First-principles data

Formula, Symmetry, Theory, Result, lab value
claudetite (As2O3), P21/c, r2SCAN+rVV10, gap slope with pressure -81.3 meV/GPa; calculated gap slope with log volume 1.77 eV; calculated least direct gap slope with log volume 2.03 eV; hydrostatic bulk modulus 21.7 GPa, bulk modulus 21 GPa (synchrotron powder diffraction in helium to 30 GPa)
NaCaBeSi2O6F, P212121, r2SCAN, gap slope with pressure 54.0 meV/GPa; calculated gap slope with log volume -5.26 eV; calculated least direct gap slope with log volume -5.00 eV; hydrostatic bulk modulus 97.4 GPa, -
CsCeCdSe3, No. 63, r2SCAN+rVV10, gap slope with pressure -12.5 meV/GPa; calculated gap slope with log volume 0.29 eV; calculated least direct gap slope with log volume 0.28 eV; log moment slope with log volume 0.05; hydrostatic bulk modulus 23.1 GPa, -
LaMnO4, No. 14, r2SCAN+U, gap slope with pressure -4.4 meV/GPa; calculated gap slope with log volume 0.46 eV; calculated least direct gap slope with log volume 0.43 eV; log moment slope with log volume 0.14; hydrostatic bulk modulus 103 GPa, -
Bi3AsS3, No. 11, r2SCAN+rVV10, gap slope with pressure -144 meV/GPa; calculated gap slope with log volume 4.57 eV; calculated least direct gap slope with log volume 4.13 eV; hydrostatic bulk modulus 31.8 GPa, -
stannite Cu2ZnSiTe4, -, r2SCAN+rVV10, gap slope with pressure 28.4 meV/GPa; calculated gap slope with log volume -1.70 eV; calculated least direct gap slope with log volume -3.07 eV; hydrostatic bulk modulus 59.9 GPa, -
BaHf(AsO4)2, P-3, r2SCAN, gap slope with pressure 63.3 meV/GPa; calculated gap slope with log volume -2.20 eV; calculated least direct gap slope with log volume -1.42 eV; hydrostatic bulk modulus 34.8 GPa, -
Sr3BiP, No. 62, r2SCAN+rVV10, gap slope with pressure 67.2 meV/GPa; calculated gap slope with log volume -2.32 eV; calculated least direct gap slope with log volume -2.32 eV; hydrostatic bulk modulus 34.5 GPa, -
Ti3Ir3Al2, No. 160, r2SCAN, gap slope with pressure -5.2 meV/GPa; calculated gap slope with log volume 1.08 eV; calculated least direct gap slope with log volume 0.20 eV; log moment slope with log volume 0.46; hydrostatic bulk modulus 207 GPa, -
LiCd2GaS4, I-42m, r2SCAN, gap slope with pressure 54.3 meV/GPa; calculated gap slope with log volume -2.83 eV; calculated least direct gap slope with log volume -2.83 eV; hydrostatic bulk modulus 52.2 GPa, -
Sr3Al2Sb4, C2/c, r2SCAN+rVV10, gap slope with pressure -32.3 meV/GPa; calculated gap slope with log volume 1.27 eV; calculated least direct gap slope with log volume 1.39 eV; hydrostatic bulk modulus 39.2 GPa, -
Ba2(NO3)(OH)3, No. 189, r2SCAN, gap slope with pressure -90.7 meV/GPa; calculated gap slope with log volume 4.49 eV; calculated least direct gap slope with log volume 4.49 eV; hydrostatic bulk modulus 49.5 GPa, -
SrAl2S4, Cccm, r2SCAN, gap slope with pressure -34.4 meV/GPa; calculated gap slope with log volume 1.32 eV; calculated least direct gap slope with log volume 1.11 eV; hydrostatic bulk modulus 38.5 GPa, -
LaYIrO6, No. 163, r2SCAN, gap slope with pressure -4.9 meV/GPa; calculated gap slope with log volume 0.58 eV; calculated least direct gap slope with log volume 1.04 eV; log moment slope with log volume 0.12; hydrostatic bulk modulus 119 GPa, -
Sc2O2Se, No. 194, r2SCAN, gap slope with pressure 8.9 meV/GPa; calculated gap slope with log volume -1.24 eV; calculated least direct gap slope with log volume -1.48 eV; hydrostatic bulk modulus 138 GPa, -
BaCuF5, No. 71, r2SCAN, gap slope with pressure -36.9 meV/GPa; calculated gap slope with log volume 1.91 eV; calculated least direct gap slope with log volume 1.85 eV; hydrostatic bulk modulus 51.7 GPa, -